First-principles data

tetragonal Ti₃Cu₄ (I4/mmm, tetragonal), +2.4% isotropic strain within the (001) plane
functional: DFT-LDA
near-Fermi-level density of states (DOS, window half-width ≈ 0.2 eV): 0.614 states/eV per atom
electron spin polarization in an energy window around EF: 1.18 %
maximum spin magnetic moment on a single atom: 0.169 μB
measured: unstrained Ti3Cu4 (I4/mmm): ordered moment 0.17 μB (single crystal, for Ti, 5 K, single-crystal neutron diffraction)

Mg4Pt2PdAu (R-3m)
functional: rev-vdW-DF2
remark: doubtful: the cell isn't fully relaxed
computed band gap Eg: 0.0 eV